DFT results

Q: What does PBEsol+SOC give for trigonal NbTa4CN4 (#156)?
A: The density of states within about 0.2 eV of the Fermi energy is 0.316 states/eV per atom.

Task: estimate the LAK result for CrB-type VB (Cmcm) (-2.4% uniaxial strain along [010], other dimensions held).
Answer: density of states within about 0.2 eV of the Fermi energy 0.278 states/eV per atom, average band velocity magnitude at EF 4.030 10⁵ m/s, E_strain 12.37 meV/atom and longitudinal stress in uniaxial tension (+) or compression (−) -17.84 GPa

Q: What does HSE03+SOC give for La2AlSi2 (Immm) (on the lattice of La2InSi2)?
A: The density of states within about 0.2 eV of the Fermi energy is 0.592 states/eV per atom.

Q: What does r2SCAN+rVV10 give for cubic FeSc3O (#221) (-1% (111) biaxial strain)?
A: The density of states within about 0.2 eV of the Fermi energy is 0.918 states/eV per atom, the spin polarization near the Fermi level is 40.25 %, the highest spin moment of any atom is 2.838 Bohr magnetons, the E_strain is 2.188 meV/atom and the average in-plane stress (σxx + σyy)/2 (tensile > 0) is -2.286 GPa.

Task: estimate the r2SCAN result for cubic Co2LiGe (#225).
Answer: density of states within about 0.2 eV of the Fermi energy 0.406 states/eV per atom, average band velocity magnitude at EF 5.179 10⁵ m/s, free-carrier plasma energy averaged over all directions 5.359 eV and bulk resistivity × MFP, directional mean 9.624 10⁻¹⁶ Ω m²

Task: estimate the r2SCAN result for tetragonal TiLuSi (#129) (at the lattice parameters of LuTiGe).
Answer: density of states within about 0.2 eV of the Fermi energy 0.791 states/eV per atom, free-carrier plasma energy averaged over all directions 2.674 eV, basal-plane Drude plasma energy ħω_p 2.964 eV, Drude plasma energy ħω_p along the c axis 1.972 eV, bulk resistivity × MFP, directional mean 20.86 10⁻¹⁶ Ω m² and product of resistivity and electron mean free path in the ab plane 17.10 10⁻¹⁶ Ω m²

Task: estimate the r2SCAN result for tetragonal AuIrTi4 (#123).
Answer: density of states within about 0.2 eV of the Fermi energy 0.452 states/eV per atom, free-carrier plasma energy averaged over all directions 3.368 eV, basal-plane Drude plasma energy ħω_p 3.763 eV, Drude plasma energy ħω_p along the c axis 2.389 eV, bulk resistivity × MFP, directional mean 17.21 10⁻¹⁶ Ω m² and product of resistivity and electron mean free path in the ab plane 13.96 10⁻¹⁶ Ω m²

Q: What does HSE06 give for hexagonal In (#194) (initialized in the P63/mmc phase) (remark: doubtful: the k-mesh, or the interpolation on it, may be too coarse)?
A: The density of states within about 0.2 eV of the Fermi energy is 0.388 states/eV per atom.

Task: estimate the PBEsol result for cubic CoIr3 (#221).
Answer: density of states within about 0.2 eV of the Fermi energy 1.409 states/eV per atom, free-carrier plasma energy averaged over all directions 8.556 eV and bulk resistivity × MFP, directional mean 3.862 10⁻¹⁶ Ω m²

Task: estimate the PBEsol result for hexagonal Ti2Te (#194).
Answer: density of states within about 0.2 eV of the Fermi energy 0.649 states/eV per atom

In the lab, Ni3Mn (Pm-3m) shows an ordered moment of 3.5 μB (for Mn, roughly).
Task: estimate the optB88-vdW result for L12 Ni3Mn.
Answer: density of states within about 0.2 eV of the Fermi energy 1.090 states/eV per atom, average band velocity magnitude at EF 2.460 10⁵ m/s, spin polarization near the Fermi level 4.73 % and highest spin moment of any atom 3.169 Bohr magnetons

Q: What does optB86b-vdW give for tetragonal GaCu2TiLa (#119) (at the lattice parameters of LaTiIr2Ga)?
A: The density of states within about 0.2 eV of the Fermi energy is 0.900 states/eV per atom.

Q: What does r2SCAN give for TiNbVN3 (Cm)?
A: The density of states within about 0.2 eV of the Fermi energy is 0.573 states/eV per atom, the free-carrier plasma energy averaged over all directions is 2.972 eV and the bulk resistivity × MFP, directional mean is 14.32 10⁻¹⁶ Ω m².

Task: estimate the PBEsol result for Ta2NiIrPt2Zn2 (C222) (+1.6% biaxial strain in the (001) plane, other dimensions held).
Answer: density of states within about 0.2 eV of the Fermi energy 0.632 states/eV per atom, E_strain 12.71 meV/atom and average in-plane stress (σxx + σyy)/2 (tensile > 0) 8.400 GPa

Task: estimate the vdW-DF-C09 result for cubic GaLaAlCa (#216).
Answer: density of states within about 0.2 eV of the Fermi energy 0.768 states/eV per atom and average band velocity magnitude at EF 4.501 10⁵ m/s

Task: estimate the PBEsol result for trigonal Mo3TaC2N2 (#156).
Answer: density of states within about 0.2 eV of the Fermi energy 0.305 states/eV per atom, shear modulus (VRH average) 238.0 GPa, polycrystalline Young's modulus (Hill) 585.1 GPa, c11 592.7 GPa, c12 217.0 GPa and c13 205.5 GPa

Q: What does r2SCAN give for orthorhombic TaHf3CN3 (#47)?
A: The density of states within about 0.2 eV of the Fermi energy is 0.299 states/eV per atom.

Task: estimate the optB88-vdW result for tetragonal Co2YMg2 (#139).
Answer: density of states within about 0.2 eV of the Fermi energy 1.048 states/eV per atom, spin polarization near the Fermi level -27.35 % and highest spin moment of any atom 0.146 Bohr magnetons

Q: What does LDA give for monoclinic Hf3Se4Te2 (#12) ((100) plane strained biaxially by -4.5%, remaining dimensions unchanged)?
A: The density of states within about 0.2 eV of the Fermi energy is 0.213 states/eV per atom.

Q: What does v2-sregTM give for tetragonal Rh3RuMo2Si2 (#107) (-2.4% [110] uniaxial strain)?
A: The density of states within about 0.2 eV of the Fermi energy is 0.443 states/eV per atom.

As measured, unstrained Ni0.5Pt0.5 (alloy, Fm-3m) has an ordered moment of 0.28 μB (for Ni, magnetic diffuse neutron scattering).
Task: estimate the LDA result for rhombohedral PtNi (#166) (+0.75% (10-10) biaxial strain).
Answer: density of states within about 0.2 eV of the Fermi energy 1.633 states/eV per atom, average band velocity magnitude at EF 3.112 10⁵ m/s, spin polarization near the Fermi level -66.26 % and highest spin moment of any atom 0.755 Bohr magnetons

Task: estimate the LDA result for monoclinic Sn2S3 (#12).
Answer: density of states within about 0.2 eV of the Fermi energy 0.268 states/eV per atom

Q: What does LDA+SOC give for PtCd5 (P-62m)?
A: The density of states within about 0.2 eV of the Fermi energy is 0.297 states/eV per atom.

Q: What does r2SCAN give for rhombohedral PtCo3Sc2 (#166)?
A: The density of states within about 0.2 eV of the Fermi energy is 0.482 states/eV per atom, the spin polarization near the Fermi level is -26.26 % and the highest spin moment of any atom is 1.643 Bohr magnetons.